Formula, Symmetry, lab value, Method, Remark, Calculated band gap Eg [eV]
vacancy-ordered double perovskite cesium hexachloroplatinate, -, optical gap 2.16 eV (powder), GW (G₀W₀@r2SCAN), -, 4.55
CuScSeTe, R3m, -, MN12-L, doubtful: the gap is so narrow that the bands may be crossed or inverted, 0.12